Calculated properties

1. C10H8Br2Cl2N2Pd [P-1], at 1 GPa: sX-LDA calculated energy band gap 3.6 eV
2. InNi₃ [P6₃/mmc]: PBEsol average volume per atom 13 A^3/atom
3. BiIn [P4/nmm], (100)-plane biaxial strain: +3%: MACE-MPA-0 (machine-learned potential) ΔE vs. the undeformed cell 4.704 meV/atom, direction-averaged in-plane stress σ_ip (positive for tension) 0.778 GPa
4. ZrCu₂Tl₂Se₄ [C2/m], (001)-plane biaxial strain: +1%: PBEsol (remark: doubtful: the gap is so narrow that the bands may be crossed or inverted) calculated energy band gap 0.0 eV
5. Nb2VN3 [Cm], +2.4% uniaxial strain along [100], other dimensions held: r2SCAN density of states within about 0.4 eV of the Fermi energy 0.262 states/eV per atom, ΔE vs. the undeformed cell 10.66 meV/atom, tension-positive uniaxial stress 14.32 GPa
6. Rb₄TeSSe₄ [Cm], (100)-plane biaxial strain: +0.8%: HSE06 unit-cell parameter a 11.07 Å, b 7.995 Å, cell length c 8.194 Å, ρ_calc 3.744 g/cm³, nearest-neighbor distance averaged over all atoms 2.808 Å, shortest Te–neighbor distance in the first coordination shell 2.541 Å
7. GeSiO4 [I41md], -3% biaxial strain in the (001) plane: HSE06 calculated energy band gap 5.7 eV
8. Ca₃SrO₄ [Pm-3m]: PBEsol average volume per atom 14 A^3/atom
9. Fe₈Ir [I4/mmm]: PBEsol (remark: doubtful) average volume per atom 11 A^3/atom
10. Ga₂In₄Sb₃As₃ [P-4m2]: PBEsol bulk elastic modulus 51 GPa
11. Au₂SiSe₃ [Cmc2₁]: PBEsol average electron effective mass 0.31 m_0
12. PbCd₈ [I4/mmm]: r2SCAN ρ_calc 8.889 g/cm³, nearest-neighbor distance averaged over all atoms 3.079 Å, mean distance d_avg of the 12 nearest atoms from the Cd site 3.183 Å
13. CaPb2O5 [C2/c]: HSE06 ρ_calc 7.147 g/cm³, nearest-neighbor distance averaged over all atoms 2.089 Å, unit-cell parameter a 7.153 Å, b 9.861 Å, cell length c 7.714 Å, ∠(a, c) of the conventional cell 114.1 degrees
14. Mo₃V₂Nb₄ [P-3m1]: PBEsol calculated energy band gap 0.0 eV
15. CrB-type VB [Cmcm], uniaxial strain ε = -3% along [010]: PET-OMAD-S (machine-learned potential) average volume per atom 9 A^3/atom; vs measured: unstrained VB (Cmcm): volume 9.43 Å³/atom (diffraction)
16. Bi₂Sc₂Rb₂S [I4/mmm]: PET-MAD-S 1.6 (machine-learned potential) average volume per atom 33 A^3/atom
17. Pb₃Ge₅Se₂Te₆ [Cm], uniaxial strain ε = +0.5% along [100]: PBEsol (remark: doubtful: the gap is so narrow that the bands may be inverted) average electron effective mass 0.23 m_0
18. GaCu₂Mn [Fm-3m], Fm-3m starting geometry: r2SCAN bulk elastic modulus 130 GPa
19. Ag₂SiTe₃ [Imm2]: MACE-MPA-0 (machine-learned potential) formation energy per atom -0.1 eV per atom
20. SnPd₃ [P6₃/mmc], at the lattice parameters of Ag₃Sn: PBEsol+DMFT maximum dynamically screened moment of a d shell in the paramagnetic state 0.014 μ_B, largest instantaneous d-shell moment m_inst 0.671 μ_B, quasiparticle mass renormalization 1.038
21. C₂H₆Hg [P2₁/c]: DD-RSH-CAM calculated lowest direct band-gap energy E_dir 6.969 eV
22. GaHg₂PtGd₄ [Pmmm], uniaxial strain ε = -2.25% along [010]: r2SCAN net magnetic moment μ 3.7 Bohr magnetons per atom
23. NiCeGe [P6₃/mmc]: r2SCAN average volume per atom 19 A^3/atom; vs measured: NiCeGe (Pnma): volume 18.83 Å³/atom (diffraction)
24. Ti3Se4 [C2/m], +1.5% uniaxial strain along [001], other dimensions held: PBEsol net magnetic moment μ 0.0 Bohr magnetons per atom